{"compound": "NdAlO₃ perovskite", "space_group": "R3̄c, rhombohedral", "method": "HSEsol", "a-axis lattice constant [angstrom]": 5.291, "c lattice constant [angstrom]": 12.788, "lab value": "a = 5.319, c = 12.91 Å (rhombohedral, hexagonal cell)"}
{"compound": "BaZnF₄", "space_group": "Cmc2₁, orthorhombic", "method": "PBE0", "remark": "of the electrons alone, at long wavelengths", "index of refraction (n)": 1.51, "n_max − n_min": 0.0317, "lab value": "refractive index = 1.517 (at 530 nm, middle principal value)"}
{"compound": "rutile SnO2", "space_group": "P42/mnm", "method": "PBE0", "stiffness matrix element C33 [GPa]": 456, "stiffness matrix element C44 [GPa]": 102, "stiffness matrix element C66 [GPa]": 207, "lab value": "C33 = 449 GPa (single crystal, ultrasonic pulse superposition), C44 = 103.7 GPa (single crystal), C66 = 207.4 GPa (cassiterite (rutile structure), 298 K)"}
{"compound": "CoFe2O4", "space_group": "Imma", "method": "DFT-HSE06", "spin contribution to the Co magnetic moment [Bohr magnetons]": 2.58, "spin contribution to the Fe magnetic moment [Bohr magnetons]": 4.00}
{"compound": "CdP₄", "space_group": "P2₁/c, monoclinic", "method": "rev-vdW-DF2", "formation enthalpy [eV/atom]": -0.1}
{"compound": "KFeO2", "space_group": "Pbca", "method": "r2SCAN0", "V/N [A^3/atom]": 15, "lab value": "volume = 15.55 Å³/atom (diffraction)"}
{"compound": "GdPdBi", "space_group": "F-43m", "method": "vdW-DF-cx", "spin contribution to the Gd magnetic moment [Bohr magnetons]": 6.95}
{"compound": "rhombohedral GeTe", "method": "r2SCAN+D4", "a-axis lattice constant [angstrom]": 4.178, "c lattice constant [angstrom]": 11.107, "lab value": "a = 4.164, c = 10.69 Å (rhombohedral, 298 K, hexagonal axes)"}
{"compound": "Tl3AsS4", "space_group": "Pnma", "method": "DFT-r2SCAN", "formation enthalpy [eV/atom]": -0.4}
{"compound": "cubic Laves phase GdAl₂", "method": "vdW-DF-cx", "V/N [A^3/atom]": 20}
{"compound": "B2 IrAl", "space_group": "Pm3̄m, cubic", "method": "PBE+D3", "a-axis lattice constant [angstrom]": 2.986, "lab value": "a = 2.983 Å (powder)"}
{"compound": "LaTi2Al20", "space_group": "Fd-3m", "method": "B3LYP", "V/N [A^3/atom]": 18, "lab value": "volume = 17.52 Å³/atom (298 K, diffraction)"}
{"compound": "RbCu₂VS₄", "space_group": "Ama2, orthorhombic", "method": "vdW-DF-cx", "a-axis lattice constant [angstrom]": 7.286, "cell length b [angstrom]": 18.074, "c lattice constant [angstrom]": 5.359, "lab value": "a = 7.382, b = 18.187, c = 5.413 Å (293 K, diffraction, on the paper's own axes)"}
{"compound": "Cs₂MgGe₃Se₈", "space_group": "P2₁2₁2₁, orthorhombic", "method": "revTPSS", "V/N [A^3/atom]": 34, "lab value": "volume = 30.95 Å³/atom (293 K, diffraction)"}
{"compound": "CsCl-type TmAu", "space_group": "Pm-3m", "method": "vdW-DF-cx", "a-axis lattice constant [angstrom]": 3.501, "lab value": "a = 3.516 Å (CsCl type, 298 K)"}
{"compound": "hcp Co", "method": "r2SCAN+D3", "spin contribution to the Co magnetic moment [Bohr magnetons]": 1.88, "lab value": "ordered moment = 1.71 μB (powder, for Co)"}
{"compound": "C15 ScIr₂", "method": "MACE-MPA-0 (a learned potential that was trained on PBE), at its own relaxed structure and not DFT's", "V/N [A^3/atom]": 17, "lab value": "volume = 16.53 Å³/atom (diffraction)"}
{"compound": "marcasite-type FeSe₂", "method": "DFT-r2SCAN", "formation enthalpy [eV/atom]": -0.3, "lab value": "formation enthalpy = -108.7 kJ/mol (powder, 298.15 K, assessed thermochemical data)"}
{"compound": "rock-salt CaTe", "space_group": "Fm3̄m, cubic", "method": "DFT-PBE", "incompressibility [GPa]": 37, "lab value": "bulk modulus = 42 GPa (rock-salt)"}
{"compound": "BaCuB₂O₅", "space_group": "C2, monoclinic", "method": "DFT-PBEsol", "V/N [A^3/atom]": 13, "lab value": "volume = 13.04 Å³/atom (diffraction)"}
{"compound": "FeOCl", "space_group": "Pmmn, orthorhombic", "method": "DFT-PBEsol", "spin contribution to the Fe magnetic moment [Bohr magnetons]": 3.30}
{"compound": "triphylite (LiFePO₄)", "method": "AM05", "remark": "in its own antiferromagnetic order", "magnetic moment per atom [μ_B/atom]": 0.0, "lab value": "saturation moment per atom = 0.6286 μB (orthorhombic olivine, single crystal, in a saturating field, 5 K, pulsed-field magnetization)"}
{"compound": "β-CdTeO₃", "space_group": "Pnma, orthorhombic", "method": "revPBE+D3", "a-axis lattice constant [angstrom]": 7.421, "cell length b [angstrom]": 14.542, "c lattice constant [angstrom]": 11.105, "lab value": "a = 7.458, b = 14.522, c = 11.046 Å (293 K, diffraction, on the paper's own axes)"}
{"compound": "delafossite CoPdO₂", "method": "RPBE", "incompressibility [GPa]": 182, "lab value": "bulk modulus = 224 GPa (delafossite, 3rd-order Birch-Murnaghan fit, high-pressure XRD)"}
{"compound": "PbFe₁₂O₁₉", "space_group": "P6₃/mmc, hexagonal", "method": "r2SCAN+D3", "remark": "D3 may have made this false", "a-axis lattice constant [angstrom]": 5.852, "c lattice constant [angstrom]": 22.922, "lab value": "a = 5.78, c = 23.09 Å (diffraction)"}
{"compound": "HoPt2", "space_group": "Fd-3m", "method": "vdW-DF3-opt2", "a-axis lattice constant [angstrom]": 7.612, "lab value": "a = 7.586 Å (diffraction)"}
{"compound": "type-I clathrate Ba₄Cu₃Ge₂₀", "method": "DFT-r2SCAN", "V/N [A^3/atom]": 23, "lab value": "volume = 22.53 Å³/atom (diffraction)"}
{"compound": "K₂CuNbS₄", "space_group": "Fddd, orthorhombic", "system": "on the r2SCAN+rVV10 structure", "method": "PBE0", "computed minimum direct energy gap [eV]": 3.93}
{"compound": "KB3O5", "space_group": "P21/c", "method": "RPBE", "V/N [A^3/atom]": 13}
{"compound": "wulfenite (PbMoO₄)", "method": "revPBE+D3", "remark": "D3 may have made this false", "a-axis lattice constant [angstrom]": 5.471, "c lattice constant [angstrom]": 12.229, "lab value": "a = 5.432 Å (tetragonal)"}
{"compound": "hcp Mg", "method": "LAK", "remark": "the same as without the splitting, since it has no polar mode", "highest zone-centre mode frequency (LO/TO splitting included) [cm-1]": 261}
{"compound": "FeTe₂O₅Br", "space_group": "P2₁/c, monoclinic", "method": "BLYP", "remark": "it relaxed far from the starting structure; in its own antiferromagnetic order", "magnetic moment per atom [μ_B/atom]": 0.0}